{"compound": "Na2GeP2", "space_group": "Ibam", "method": "DD-RSH-CAM with spin-orbit coupling", "calculated excess of the least direct gap over the band gap by DD-RSH-CAM [eV]": 0.28}
{"compound": "Th3P4-type Th3Sb4", "method": "r2SCAN+rVV10", "density [g/cm³]": 9.40, "energy above competing phases [meV/atom]": -95, "cohesive energy [eV/atom]": 5.43}
{"compound": "cubic TbHg3", "space_group": "Pm-3m", "method": "r2SCAN", "density [g/cm³]": 13.24, "states at Fermi level [per eV per atom]": 0.816}
{"compound": "hexagonal NdTaN2", "space_group": "P6_3/mmc", "method": "PBE", "shear modulus [GPa]": 133.7, "Young's modulus [GPa]": 335}
{"compound": "LiYbAlF6", "space_group": "P-31c", "method": "PBE0", "calculated band gap [eV]": 3.8}
{"compound": "orthorhombic RbNd2CuS4", "space_group": "Cmcm", "method": "PBE", "remark": "4f moments left out", "net moment [μB per atom]": 0.0}
{"compound": "hexagonal RbLuS2", "space_group": "P6_3/mmc", "method": "r2SCAN", "bulk modulus [GPa]": 49}
{"compound": "Co3CrO4(OH)4", "space_group": "Pm", "method": "r2SCAN+rVV10", "density [g/cm³]": 5.35, "energy above competing phases [meV/atom]": 10, "cohesive energy [eV/atom]": 4.63}
{"compound": "rhombohedral ZrV4N5", "space_group": "R-3m", "method": "PBE", "largest atomic moment [μB]": 0.63, "magnetisation [T]": 0.00, "size of the spin polarisation at Fermi level [%]": 0.0, "lead of parallel spins over the best other order [meV per magnetic atom]": -7}
{"compound": "cubic Cs2CoCl6", "space_group": "Fm-3m", "method": "r2SCAN+U+rVV10", "density [g/cm³]": 3.54}
{"compound": "Rb2MnVF6", "space_group": "Fm-3m", "method": "PBE", "energy of formation [eV per atom]": -2.6}
{"compound": "trigonal Mg7Ni5O9(OH)3F3", "space_group": "P3m1", "method": "r2SCAN+U", "energy of formation [eV per atom]": -2.3}
{"compound": "monoclinic Ag5Fe3Al2S10", "space_group": "C2", "method": "r2SCAN", "energy of formation [eV per atom]": -0.6}
{"compound": "hexagonal GaSe (gallium selenide)", "space_group": "P6_3mc", "method": "PBE", "energy of formation [eV per atom]": -0.6, "observed": "GaSe (phase not stated): formation enthalpy = -146.4 kJ/mol (298 K)"}
{"compound": "trigonal Cs2Fe5O9", "space_group": "P-3m1", "method": "r2SCAN+rVV10", "net moment [μB per atom]": 0.0}
{"compound": "rhombohedral Mn6Co11Ga15", "space_group": "R-3m", "method": "r2SCAN", "density [g/cm³]": 8.27, "cohesive energy [eV/atom]": 3.69, "states at Fermi level [per eV per atom]": 0.316}
{"compound": "CuAl2-type iron digermanide", "method": "PBEsol+DMFT at 600 K with a fixed double counting, paramagnetic", "paramagnet's gap by DMFT [eV]": 0.0, "mass enhancement by DMFT": 2.6, "electronic heat capacity coefficient γ by DMFT, per formula unit [mJ/(mol K²)]": 33.1, "instantaneous local moment by DMFT [μB]": 1.90, "lasting local moment by DMFT [μB]": 0.9, "observed": "band gap = 0 eV (metallic, no gap)"}
{"compound": "Sr2CoSbO6", "space_group": "P-1", "method": "r2SCAN+U", "density [g/cm³]": 6.06}
{"compound": "Rb2LiLuSb2", "space_group": "P-4m2", "system": "start: r²SCAN", "method": "GW (G0W0@r2SCAN)", "calculated band gap [eV]": 2.6}
{"compound": "tetragonal BaThZn4Si4", "space_group": "P4/mmm", "method": "r2SCAN+rVV10", "density [g/cm³]": 6.21, "energy above competing phases [meV/atom]": 32, "cohesive energy [eV/atom]": 3.83, "states at Fermi level [per eV per atom]": 0.21}
{"compound": "Li4Ca3V2N6", "space_group": "C2/m", "system": "gap: HSE06, wavelength: 589, thickness: 500", "method": "an independent-particle absorption spectrum (r2SCAN+rVV10, shifted to HSE06's gap)", "calculated height of the onset of absorption above the band gap [eV]": 0.20, "spread of the onset of absorption between polarisations [eV]": 0.17, "absorption coefficient at 589 nm [per μm]": 7.50, "limiting solar efficiency of a film 500 nm thick [%]": 27.0}
{"compound": "tetragonal ScAsO4 (scandium arsenate)", "space_group": "I4_1/a", "method": "r2SCAN", "density [g/cm³]": 4.93, "energy above competing phases [meV/atom]": 10, "cohesive energy [eV/atom]": 5.51}
{"compound": "Si(CN)F3", "space_group": "R3m", "method": "r2SCAN+D4", "volume [Å³ per atom]": 14}
{"compound": "monoclinic CuMnO2(OH)2", "space_group": "Pm", "method": "r2SCAN+rVV10", "shear modulus [GPa]": 70, "Young's modulus [GPa]": 178}
{"compound": "rhombohedral KVSe2", "space_group": "R-3m", "method": "r2SCAN", "remark": "the magnetic order is undecided", "net moment [μB per atom]": 0.5}
{"compound": "orthorhombic RbAc2CuSe4", "space_group": "Cmcm", "method": "r2SCAN+rVV10", "energy of formation [eV per atom]": -1.8}
{"compound": "monoclinic C4Cl6", "space_group": "C2", "method": "HSE06", "calculated band gap [eV]": 4.4}
{"compound": "hexagonal Mn7V4O16(OH)3", "space_group": "P6_3mc", "method": "r2SCAN+U+rVV10", "energy of formation [eV per atom]": -2.1}
{"compound": "rhombohedral LiMnCl3", "space_group": "R3c", "method": "r2SCAN", "density [g/cm³]": 2.77, "energy above competing phases [meV/atom]": 13, "cohesive energy [eV/atom]": 3.53}
{"compound": "orthorhombic Lu3Ni", "space_group": "Cmcm", "method": "PBE", "volume [Å³ per atom]": 24}
{"compound": "double perovskite Sr2CrOsO6", "space_group": "Fm-3m", "method": "r2SCAN", "largest atomic moment [μB]": 2.20, "magnetisation [T]": 0.00, "lead of parallel spins over the best other order [meV per magnetic atom]": -327.3, "observed": "Sr2CrOsO6 (R-3): ordered moment = 2.03 μB (for Cr, give or take 0.3, at 2 K, by neutron diffraction, on a powder); Sr2CrOsO6 (R-3): saturation moment per atom = 0.022 μB (polycrystal, 4.5 K, vibrating-sample magnetometry up to 35 T)"}
{"compound": "monoclinic CsNi2F8", "space_group": "P2/m", "method": "r2SCAN+U", "energy of formation [eV per atom]": -2.0}